{"formula": "InGaSb2", "sg": "Cm", "case": "(010) surface, 14.1 Å film", "measured": "bulk Ga0.5In0.5Sb (alloy, F-43m): band gap 0.43 eV", "xc": "AM05", "calculated band-gap energy [eV]": 0.0}
{"formula": "Sb2Te3", "sg": "R-3m", "case": "sheet, 2 layers", "measured": "bulk Sb2Te3 (rhombohedral, R-3m): band gap 0.3 eV", "xc": "r2SCAN+D3(BJ)", "calculated band-gap energy [eV]": 0.5}
{"formula": "rock-salt YSb", "sg": "Fm-3m", "case": "(001) surface, 9.3 Å film", "xc": "DFT (PBE)", "calculated band-gap energy [eV]": 0.0}
{"formula": "(111) cubic NiAg3 surface", "sg": "Pm-3m", "case": "6.8 Å thick layer", "xc": "WC", "calculated band-gap energy [eV]": 0.0}
{"formula": "monoclinic ScInAlN3", "sg": "P21/m", "xc": "DFT (PBE)", "calculated band-gap energy [eV]": 1.7}
{"formula": "monoclinic Al4PSb2As", "sg": "Cm", "xc": "HSE06@PBE", "calculated band-gap energy [eV]": 1.5}
{"formula": "trigonal SnGe2STe2", "sg": "P3m1", "xc": "DFT (PBE)", "calculated band-gap energy [eV]": 0.6}
{"formula": "(11-20) trigonal Cd2ZnTe3 surface", "sg": "P3m1", "case": "9.2 Å thick layer", "xc": "HSE06@PBE", "calculated band-gap energy [eV]": 2.1}
{"formula": "quartz (SiO2)", "sg": "P3221", "case": "(0001) facet, 16.3 Å thick layer", "measured": "bulk SiO2 (quartz, P3121): band gap 9.0 eV (approximate)", "xc": "r2SCAN0+D4", "calculated band-gap energy [eV]": 6.7}
{"formula": "rhombohedral InGaSe2", "sg": "R3m", "case": "nanosheet, 2 monolayers", "xc": "PBE+D3(BJ)", "calculated band-gap energy [eV]": 1.0}
{"formula": "tetragonal HfSiO4", "sg": "I41/amd", "measured": "HfSiO4 (amorphous): band gap 6.0 eV", "xc": "HSE03", "calculated band-gap energy [eV]": 6.8}
{"formula": "(010) orthorhombic InGaAsP surface", "sg": "Pmc21", "case": "21.5 Å thick layer", "xc": "HSE06@PBE", "calculated band-gap energy [eV]": 1.2}
{"formula": "rutile GeO2", "sg": "P42/mnm", "measured": "band gap 4.68 eV (rutile, 10 K, optical absorption)", "xc": "HSE06@PBE", "calculated band-gap energy [eV]": 3.4}
{"formula": "trigonal CoCl2", "sg": "P-3m1", "case": "nanosheet, 3 monolayers", "measured": "CoCl2 (R-3m): band gap 3.9 eV (film, 1 layer, scanning tunnelling spectroscopy at low temperature)", "xc": "HSEsol", "calculated band-gap energy [eV]": 3.8}
{"formula": "(100) monoclinic GeSi3 surface", "sg": "C2/m", "case": "H-passivated thin film, t = 6.3 Å", "xc": "HSE06@PBE", "calculated band-gap energy [eV]": 2.0}
{"formula": "orthorhombic MgCu2SiSe4", "sg": "Pmn21", "xc": "HSE06 hybrid DFT", "calculated band-gap energy [eV]": 2.1}
{"formula": "HfTiC2", "sg": "P4/mmm", "case": "(110) surface, 11.2 Å film", "xc": "rev-vdW-DF2", "calculated band-gap energy [eV]": 0.0}
{"formula": "(010) monoclinic Al4As3Sb surface", "sg": "Cm", "case": "8.3 Å thick layer", "xc": "HSE06@PBE", "calculated band-gap energy [eV]": 1.7}
{"formula": "YTi2AlN4", "sg": "P-42m", "xc": "DFT (PBEsol)", "calculated band-gap energy [eV]": 0.0}
{"formula": "orthorhombic Pd3P", "sg": "Pnma", "measured": "band gap 0 eV (Fe3C type, oP16, a metal, no gap)", "xc": "DFT (PBE)", "calculated band-gap energy [eV]": 0.0}
{"formula": "monoclinic WMoS4", "sg": "Cm", "case": "nanosheet, 2 monolayers", "measured": "WMoS4 (alloy, P63/mmc): band gap 2.2 eV (1 layer, 300 K, scanning tunnelling spectroscopy)", "xc": "DFT (PBE)", "calculated band-gap energy [eV]": 1.2}
{"formula": "rhombohedral NaInS2", "sg": "R-3m", "measured": "band gap 2.3 eV", "xc": "PBE0@PBE", "calculated band-gap energy [eV]": 3.5}
{"formula": "(11-20) rhombohedral LiCuHBr surface", "sg": "R3m", "case": "7.5 Å thick layer", "xc": "DFT (PBE)", "calculated band-gap energy [eV]": 2.6}
{"formula": "wurtzite AlP", "sg": "P63mc", "case": "(10-10) surface, 16.7 Å film", "measured": "bulk AlP (zinc blende, F-43m): band gap 2.43 eV (298 K)", "xc": "HSE06@PBE", "calculated band-gap energy [eV]": 2.6}
{"formula": "B3 AlAs", "measured": "band gap 2.13 eV (zincblende, 300 K)", "xc": "GW (G₀W₀@PBE)", "calculated band-gap energy [eV]": 1.9}
{"formula": "tetragonal BaCaH4Ge2O8", "sg": "I-4", "xc": "HSE06@PBE", "calculated band-gap energy [eV]": 6.0}
{"formula": "rhombohedral GeSb2S2Te2", "sg": "R3m", "xc": "HSE06 hybrid DFT", "calculated band-gap energy [eV]": 0.9}
{"formula": "cubic AlN", "sg": "F-43m", "measured": "band gap 5.34 eV (zincblende)", "xc": "PBEsol0", "calculated band-gap energy [eV]": 5.2}
{"formula": "MoNi", "case": "(001)-oriented slab, t_film ≈ 11 Å, surface ∥ parent {001}_tet, Nb replacing the outermost Mo", "xc": "r2SCAN meta-GGA", "calculated band-gap energy [eV]": 0.0}
{"formula": "(110) cubic VFeSb surface", "case": "10.1 Å thick layer", "xc": "DFT-LDA", "remark": "doubtful", "calculated band-gap energy [eV]": 0.0}
{"formula": "(010) orthorhombic Ag2GeS3 surface", "sg": "Cmc21", "case": "7.0 Å thick layer", "measured": "bulk Ag2GeS3 (Cmc21): band gap 2.04 eV (powder, UV-vis diffuse reflectance)", "xc": "GLLB-SC", "calculated band-gap energy [eV]": 2.6}
{"formula": "orthorhombic SiP2", "sg": "Pbam", "case": "nanosheet, 2 monolayers", "measured": "bulk SiP2 (Pbam): optical gap 1.89 eV (300 K, optical absorption)", "xc": "HSE06@PBE", "calculated band-gap energy [eV]": 2.1}